{"compound": "Li2MnPtO4", "space_group": "P2/c", "method": "r2SCAN", "max. atomic spin moment m_s [Bohr magnetons]": 4.500}
{"compound": "LaIrIn5", "space_group": "P4/mmm", "system": "+0.8% biaxial strain in the (001) plane", "method": "PBE", "atomic volume [Å³/atom]": 25}
{"compound": "Al", "space_group": "Fm-3m", "lab value": "volume 16.41 Å³/atom (diffraction)", "method": "PBEsol", "atomic volume [Å³/atom]": 16}
{"compound": "Y3CoB7", "space_group": "Cmcm", "method": "PBE", "ΔH_f [eV/atom]": -0.6}
{"compound": "Mn6AlBSb", "space_group": "P-6", "system": "no spin", "method": "PBE", "D(E) averaged from about 0.2 eV below to about 0.2 eV above E_F [states/eV per atom]": 2.093, "energy referenced to the solution from a ferromagnetic initial guess [meV per Mn atom]": 222.0}
{"compound": "SnWTe4", "space_group": "P-6m2", "method": "LDA", "D(E) averaged from about 0.2 eV below to about 0.2 eV above E_F [states/eV per atom]": 0.384}
{"compound": "hexagonal-diamond germanium", "space_group": "P63/mmc", "lab value": "highest zone-centre phonon 299 cm⁻¹ (4-layer polytype, powder, Raman)", "method": "GFN1-xTB (tight binding)", "remark": "without LO-TO splitting", "highest Γ-point phonon frequency [1/cm]": 231}
{"compound": "CaCl2-type calcium bromide", "space_group": "Pnnm", "system": "+0.5% uniaxial strain along [010]", "method": "PBEsol", "calculated smallest valence-to-conduction band gap at the same k-point [eV]": 4.484}
{"compound": "In2AlN3", "space_group": "I-4m2", "system": "on the lattice of Ga2AlN3", "method": "PBEsol", "remark": "doubtful", "mean high-frequency relative permittivity": 6.253, "static refractive index n(0) averaged over directions": 2.501}
{"compound": "vacancy-ordered double perovskite cesium hexachlorostannate", "system": "-2% biaxial strain in the (001) plane", "method": "PBEsol", "mass density [g/cc]": 3.663, "average nearest-neighbor distance ⟨d_NN⟩ [Å]": 2.702, "d_min(Sn–first shell) [Å]": 2.445, "first-shell Sn bond distance (max.) [Å]": 2.459, "strain perpendicular to the (001) plane [%]": 1.917}
{"compound": "Ti3VO6", "space_group": "Pm", "system": "+2% uniaxial strain along [010]", "method": "SCAN", "D(E) averaged from about 0.2 eV below to about 0.2 eV above E_F [states/eV per atom]": 0.318, "near-E_F spin polarization [%]": -26.71, "max. atomic spin moment m_s [Bohr magnetons]": 1.738}
{"compound": "fluorite-type nickel disilicide", "system": "+3% biaxial strain in the (001) plane, other dimensions held", "method": "PET-MAD-S 1.6 (machine-learned potential)", "strain energy [meV atom⁻¹]": 22.68, "average in-plane stress (σ_xx + σ_yy)/2 (tensile > 0) [GPa]": 8.312}
{"compound": "ordered Ge0.75Si0.25", "space_group": "P3m1", "system": "-1.5% biaxial strain in the (0001) plane", "method": "Tersoff (force field)", "min. optical phonon freq. at Γ (imag. as negative) [1/cm]": 76.15}
{"compound": "CsHgSb", "space_group": "P63/mmc", "method": "PBE+D3(BJ)", "remark": "doubtful", "elastic stiffness constant C44 [GPa]": 13.38, "Poisson's ratio from the Hill-averaged bulk and shear moduli": 0.233, "longitudinal sound speed in the polycrystalline material [km/s]": 2.665, "polycrystalline transverse sound velocity [km/s]": 1.572, "θ_D from elastic constants [K]": 153.4}
{"compound": "ordered Cd0.625Hg0.375Te", "space_group": "Pm", "system": "Pm order with 33% unlike pairs", "method": "LDA", "atomic volume [Å³/atom]": 33}
{"compound": "CuPt-ordered In0.5Ga0.5As", "system": "-1% biaxial strain in the (0001) plane", "method": "PBEsol", "strain perpendicular to the (0001) plane [%]": 0.579}
{"compound": "titanium dioxide-II", "system": "-3% uniaxial strain along [010]", "lab value": "unstrained TiO2 (anatase, I41/amd): smallest direct gap 3.98 eV (experiment quoted from earlier work)", "method": "GFN1-xTB (tight binding)", "calculated smallest valence-to-conduction band gap at the same k-point [eV]": 1.984}
{"compound": "HfZr2Se6", "space_group": "Immm", "method": "LDA", "mass density [g/cc]": 6.999, "average nearest-neighbor distance ⟨d_NN⟩ [Å]": 2.731, "cell parameter a [Å]": 4.094, "unit-cell edge length b [Å]": 6.589, "c-axis lattice parameter [Å]": 14.69, "average nearest-neighbor distance at the 4-coordinate Se site [Å]": 2.797}
{"compound": "WS2 (tungsten disulfide)", "system": "two-dimensional crystal", "method": "LAK", "ionization potential [eV]": 5.9}
{"compound": "Y2ZnO4", "space_group": "R3m", "method": "HSE06", "calculated energy gap [eV]": 3.8}
{"compound": "GeSi2N4", "space_group": "P21/m", "system": "+1.5% biaxial strain in the (001) plane", "method": "PBEsol", "conduction-band effective mass [m_0]": 0.41}
{"compound": "Pb3HfTi2O9", "space_group": "Cmmm", "method": "BLYP", "remark": "doubtful", "conduction-band effective mass [m_0]": 0.80}
{"compound": "CsAu3O2", "space_group": "P-3m1", "system": "-1.5% biaxial strain in the (10-10) plane", "method": "vdW-DF-cx", "remark": "doubtful: it relaxed to a cell whose proportions differ from the given one's by over 8%", "atomic volume [Å³/atom]": 22}
{"compound": "ScInO3", "space_group": "Pm-3m", "method": "PBEsol", "remark": "without LO-TO splitting", "highest Γ-point phonon frequency [1/cm]": 688}
{"compound": "ordered Hf0.5Zr0.5Si2N4", "space_group": "Pm", "method": "PET-OMAD-S (machine-learned potential)", "ΔH_f [eV/atom]": -1.2}
{"compound": "ordered Hf0.75Ti0.25N", "space_group": "P21/m", "system": "-1.2% biaxial strain in the (100) plane", "method": "PBE", "calculated energy gap [eV]": 0.0}
{"compound": "ordered Ga0.5Al0.5P", "space_group": "P-4m2", "system": "-0.75% uniaxial strain along [001]", "method": "PBEsol", "remark": "without LO-TO splitting", "highest Γ-point phonon frequency [1/cm]": 436}
{"compound": "rock-salt lead selenide", "lab value": "shear modulus 25.4 GPa, Young's modulus 65.2 GPa (rock salt, ultrasonic sound velocity), C11 123.7 GPa (rock salt, 298 K), C12 19.8 GPa (rock salt, 195.8 K), C44 15.91 GPa (298 K)", "method": "PBEsol", "Hill-averaged shear modulus G_H [GPa]": 30.30, "VRH-averaged elastic modulus E [GPa]": 76.55, "elastic stiffness constant C11 [GPa]": 138.5, "elastic stiffness constant C12 [GPa]": 11.53, "elastic stiffness constant C44 [GPa]": 17.54}
{"compound": "Mn3FePd3Ni", "space_group": "Imm2", "system": "+1.5% uniaxial strain along [100]", "method": "r2SCAN", "remark": "not the ground state", "calculated energy gap [eV]": 0.0}
{"compound": "cubic potassium hexabromostannate", "space_group": "Fm-3m", "method": "PBEsol", "calculated smallest valence-to-conduction band gap at the same k-point [eV]": 1.067}
{"compound": "omega-phase titanium", "lab value": "Ti (P63/mmc): volume 17.66 Å³/atom (diffraction)", "method": "GFN1-xTB (tight binding)", "atomic volume [Å³/atom]": 18}
{"compound": "ordered HgS0.75Te0.25", "space_group": "I-42m", "system": "+2.4% biaxial strain in the (001) plane", "method": "Stillinger-Weber (force field)", "strain energy [meV atom⁻¹]": 6.435, "average in-plane stress (σ_xx + σ_yy)/2 (tensile > 0) [GPa]": 1.561}